Simulation summary

According to HSE06 hybrid DFT, Ca4Ga2PaTaO12 (P-1) has a computed bandgap energy of 5.26 eV. At the HSE06 hybrid DFT level, Zn2NCl (Pna2_1) shows a computed bandgap energy of 3.52 eV. Experimentally, it has a band gap of 3.21 eV.